Simulation summary

pyrochlore Bi2Sn2O7, -1% uniaxial strain along [001]
functional: GGA-PBE
remark: doubtful
hole mass (harmonic mean over directions): 3.191 m_e

marcasite-type OsP2, +2% uniaxial strain along [100], other dimensions held
functional: GW (G0W0@PBE)
computed band gap: 0.94 eV
experimental value: unstrained OsP2 (C18, Pnnm): band gap 1.2 eV

WMoSe2Te2 (P-6m2)
functional: rev-vdW-DF2
elastic constant C33: 49.10 GPa
elastic constant C44: 18.57 GPa

SiO2 (P6422), -1% uniaxial strain along [11-20]
functional: GGA-PBEsol
energy relative to the unstrained cell: 0.587 meV/atom
uniaxial stress, positive in tension: -1.210 GPa

ordered PbSe0.5Te0.5 (P3m1)
functional: GGA-PBE
volume: 40.9 Å³/atom

NaLaBiI (P4/mmm)
functional: MACE-MPA-0 (machine-learned potential)
energy of formation: -1.09 eV/atom

CaSnTi2O6 (Pmm2)
functional: optB88-vdW
hole mass (harmonic mean over directions): 1.223 m_e

K2HfF6 (C2/c), +1% biaxial strain in the (001) plane
functional: GGA-PBEsol
computed smallest direct gap: 6.721 eV

Li3As (P63/mmc), on the lattice of Li3P
functional: PET-OMat-S (machine-learned potential)
elastic constant C44: 25.54 GPa

Li2AuGe (F-43m), +0.8% uniaxial strain along [001]
functional: RPBE
density of states within about 0.2 eV of the Fermi level: 0.256 states/eV per atom
mean Fermi velocity: 9.740 10⁵ m/s

TaGa3 (I4/mmm), at 6 GPa
functional: r²SCAN
density of states within about 0.2 eV of the Fermi level: 0.138 states/eV per atom

CrMoN2 (P-3m1)
functional: GGA-PBE
remark: doubtful
lattice constant a: 2.795 Å
lattice constant c: 5.397 Å
density: 8.002 g/cm³
mean distance to the nearest neighbour: 2.073 Å
shortest distance from N to its first shell of neighbours: 2.041 Å
longest distance from N to its first shell of neighbours: 2.168 Å

Ga2AlP3 (I-4m2), +2% biaxial strain in the (110) plane, other dimensions held
functional: HSE06@PBE
computed band gap: 2.19 eV

AlB2-type HoB2, -2% biaxial strain in the (0001) plane
functional: MACE-MPA-0 (machine-learned potential)
energy relative to the unstrained cell: 12.43 meV/atom
mean in-plane stress, positive in tension: -8.701 GPa

ordered Sn0.25Si0.75C (Pmm2)
functional: r2SCAN+D3(BJ)
volume: 11.5 Å³/atom

RuVO4 (Cmmm)
functional: GGA-PBEsol
density: 6.040 g/cm³
mean distance to the nearest neighbour: 1.902 Å
lattice constant a: 6.514 Å
lattice constant b: 6.611 Å
lattice constant c: 2.758 Å
mean distance from the V site to its 6 nearest neighbours: 1.892 Å

Fe3Si (Pm-3n)
functional: SevenNet-l3i5 (machine-learned potential)
volume: 11.3 Å³/atom
experimental value: Fe3Si (Fm-3m): volume 11.24 Å³/atom (diffraction)

β-Si3N4, +3% uniaxial strain along [11-20], other dimensions held
functional: PBE0@PBE
computed band gap: 6.44 eV
experimental value: unstrained Si3N4 (amorphous): band gap 5.0 eV (approximate value)

Na2HfMoO6 (R3)
functional: GGA-PBE
remark: doubtful
hole mass (harmonic mean over directions): 3.188 m_e

3C-SiC, -1.5% uniaxial strain along [001]
functional: non-SCC DFTB (tight binding)
lowest optical phonon at the zone centre (negative if imaginary): 778.9 cm⁻¹

InGaAlN3 (Cm)
functional: PET-OMAD-S (machine-learned potential)
volume: 12.3 Å³/atom

RuNiSi4 (P4/mmm), +3% biaxial strain in the (110) plane
functional: GGA-PBE
lattice constant a: 3.870 Å
lattice constant c: 5.846 Å
density: 5.174 g/cm³
mean distance to the nearest neighbour: 2.395 Å
shortest distance from Si to its first shell of neighbours: 2.379 Å
longest distance from Si to its first shell of neighbours: 3.077 Å

Pb4SSe2Te (Pm)
functional: MS2
remark: doubtful: it includes the strain energy of another functional's geometry
energy of formation: -0.45 eV/atom

Ga2AlAs3 (Imm2), +1% biaxial strain in the (001) plane
functional: GGA-PBEsol
volume: 23.0 Å³/atom

VSnS4 (P2/m)
functional: r²SCAN
remark: not the ground state; doubtful: it includes the strain energy of another functional's geometry
energy of formation: -0.67 eV/atom

Cu4In (P-6m2)
functional: PET-OMat-S (machine-learned potential)
volume: 14.4 Å³/atom

Fe (Fm-3m)
functional: GGA-PBEsol
remark: doubtful
largest spin moment on one atom: 0.420 μB
energy relative to the bcc structure: 57.66 meV/atom
experimental value: Fe (γ (fcc)): ordered moment 0.7 μB (for Fe, precipitates in fcc copper, 1.5-4.6 K, neutron diffraction)

CoPtPd2Si4 (Pm)
functional: MACE-MPA-0 (machine-learned potential)
energy of formation: -0.58 eV/atom

ordered Si0.5Ge0.5 (Fmmm)
functional: GGA-PBE
remark: without LO-TO splitting
top optical phonon: 467 cm-1
experimental value: Si0.5Ge0.5 (diamond-type random alloy, Fd-3m): highest zone-centre phonon 490 cm⁻¹ (film, 300 K, Raman scattering)

GeSb2Te4, nanosheet
functional: GGA-PBEsol
remark: doubtful
electron affinity: 4.20 eV

Pd6InBBi (P-6)
functional: r²SCAN
volume: 15.9 Å³/atom

wurtzite AlSb, +4.5% shear strain between [11-20] and [0001]
functional: GGA-PBE
lowest optical phonon at the zone centre (negative if imaginary): 47.06 cm⁻¹